Calculated properties

With r2SCAN meta-GGA, we obtain for PdBe4 (I4/m) an atomic volume of 9 A^3/atom.
Calculations on Al4SnSb2Te (I-4, tetragonal) with HSE06 hybrid DFT yield a computed minimum vertical gap between the valence and conduction bands of 1.49 eV.
Calculations on Cu6AlSi (Pmm2, orthorhombic) with GGA-PBEsol yield a phonon-limited electrical resistivity at 300 K in the lowest-resistivity direction of 4.29 μΩ-cm, a resistivity anisotropy ρ_max/ρ_min of 1.85, a ρph(77 K) from Ziman's resistivity formula of 0.84 μΩ-cm, a relative temperature coefficient of the electron-phonon resistivity, d(ln ρ)/dT, at 300 K of 0.372 % per K, a τ_Drude(300 K) of 15.7 fs and a DFT-PBEsol intraband plasma frequency of 7.19 eV.
With r2SCAN meta-GGA, we obtain for CrRh3O6 (Pc, monoclinic) an atomic volume of 10 A^3/atom.
With GGA-PBEsol, we obtain for Ti2Tc5Ge2 (P3m1, trigonal) a formation enthalpy of -0.4 eV/atom.
Calculations on Be5Sb2SiTe4 (P-4m2) (temperature: 300) with r2SCAN+rVV10 yield a lattice thermal conductivity along the most conductive direction at 300 K (BTE, r2SCAN) of 64.36 W/m·K, an isotopically pure average lattice thermal conductivity at 300 K (r2SCAN, BTE) of 81.15 W/m·K, a Γ_4ph/Γ_total of heat-carrying phonons at 300 K (r2SCAN, BTE) of 10.8 %, a phonon MFP at 50% of cumulative κL at 300 K from the Boltzmann transport equation with r2SCAN of 154.0 nm, a lattice thermal conductivity κa at 300 K from r2SCAN BTE calculations of 64.36 W/m·K and a BTE-calculated b-direction phonon thermal conductivity κph at 300 K in r2SCAN of 64.36 W/m·K.
Calculations on CuBeSi3As5 (P1, triclinic) with r2SCAN meta-GGA yield a B0 of 83 GPa.
With r2SCAN meta-GGA, we obtain for CaCoN (P42/mmc, tetragonal) a mass per unit volume of 4.20 g cm⁻³, an energy relative to competing phases of -21 meV atom⁻¹ and a cohesive energy (E_coh) of 4.58 eV/atom.
Calculations on ScTiN2 (I41/amd, tetragonal) (spin-orbit: if heavy) with r2SCAN meta-GGA yield a ρ(300 K) for 8 nm × 8 nm wire (r2SCAN, SOC-corrected where applicable) of 29.8 μΩ-cm.
Calculations on Ba4Cu7Sn19 (I-43m, cubic) with r2SCAN+rVV10 yield a mass per unit volume of 6.45 g cm⁻³, an energy relative to competing phases of 113 meV atom⁻¹, a cohesive energy (E_coh) of 3.65 eV/atom and a Fermi-level density of states of 0.30 per eV per atom.
With harmonic phonons (r2SCAN+U, with PBEsol+U's Born charges), we obtain for BaNi2F6 (P-31m, trigonal) a minimum Γ-point optical phonon frequency using r2SCAN with a Hubbard U correction (imaginary modes negative) of 81 cm⁻¹, a highest zone-centre mode frequency from r²SCAN+U, neglecting LO–TO splitting of 459 cm⁻¹, a lowest phonon frequency at cell-doubling wave vectors (r2SCAN+U, negative if imaginary) of -10 cm⁻¹ and a maximum phonon frequency ω_max calculated with r²SCAN+U of 486 cm⁻¹.
Calculations on BiSnTe4 (P-3m1, trigonal) with r2SCAN meta-GGA yield a mass per unit volume of 6.70 g cm⁻³, an energy relative to competing phases of 27 meV atom⁻¹ and a cohesive energy (E_coh) of 2.60 eV/atom.
Calculations on a (10-10)-oriented surface of Rb2BaPb2UO9 (P-3m1, trigonal) with r2SCAN meta-GGA yield an ionization potential (IP) of 6.6 eV.
With r2SCAN meta-GGA, we obtain for Ag2HgP8 (P21/c) a B0 of 58 GPa.
Calculations on a (102)-oriented surface of Pb2BiCu3O7 (Pmmm, orthorhombic) with r2SCAN meta-GGA (remark: perhaps lowered by a distortion) yield a surface energy per unit area of 0.4 J m-2.
Calculations on VClF2 (Immm, orthorhombic) with a learned potential, on a structure that the potential relaxed and DFT didn't yield a MLIP-relaxed volume (no DFT relaxation) of 16.98 A^3/atom, an energy of formation ΔEf from a machine-learned interatomic potential at the geometry optimized with that potential rather than DFT of -2.559 eV/atom and a MLIP energy above competing phases (MLIP-relaxed structure, no DFT relaxation) of 57 meV atom⁻¹.
Calculations on AgNbO3 (R3c) with r2SCAN meta-GGA yield an atomic volume of 12 A^3/atom. As measured, AgNbO3 (Pbcm) has a volume of 12.15 Å³/atom (292 K, diffraction).
With r2SCAN+rVV10, we obtain for Pt2SnSiSe2 (R3, rhombohedral) (temperature: 300) a lattice thermal conductivity along the most conductive direction at 300 K (BTE, r2SCAN) of 11.61 W/m·K, an isotopically pure average lattice thermal conductivity at 300 K (r2SCAN, BTE) of 11.53 W/m·K, a Γ_4ph/Γ_total of heat-carrying phonons at 300 K (r2SCAN, BTE) of 2.0 %, a phonon MFP at 50% of cumulative κL at 300 K from the Boltzmann transport equation with r2SCAN of 148.2 nm, a lattice thermal conductivity κa at 300 K from r2SCAN BTE calculations of 11.61 W/m·K and a BTE-calculated b-direction phonon thermal conductivity κph at 300 K in r2SCAN of 11.61 W/m·K.
With r2SCAN meta-GGA, we obtain for Hf4B4BiS (P-6m2, hexagonal) a formation enthalpy of -0.9 eV/atom.
With r2SCAN+rVV10, we obtain for BaMgI4 (Pnma, orthorhombic) an atomic volume of 44 A^3/atom.
Calculations on a (010)-oriented surface of Al3SiCN3 (Pmn21, orthorhombic) with r2SCAN meta-GGA yield an ionization potential (IP) of 5.2 eV.
Calculations on TiNiSb (P63mc, hexagonal) with r2SCAN+rVV10 yield a plasma energy along the a direction of 1.32 eV, a Drude plasma frequency for E ∥ b of 1.32 eV, a c-axis plasma energy ħω_p of 0.64 eV and an intraband plasma frequency maximised over crystal directions of 1.32 eV.
Calculations on Bi2As (Imma, orthorhombic) with r2SCAN+rVV10 yield a plasma energy along the a direction of 2.23 eV, a Drude plasma frequency for E ∥ b of 4.68 eV, a c-axis plasma energy ħω_p of 2.20 eV and an intraband plasma frequency maximised over crystal directions of 4.68 eV.
With r2SCANh, we obtain for LaBiTc2O10 (P1, triclinic) a computed minimum vertical gap between the valence and conduction bands of 3.21 eV, a computed band gap in the presence of spin-orbit coupling of 3.20 eV, a mass per unit volume of 5.31 g cm⁻³ and an energy relative to competing phases of 11 meV atom⁻¹.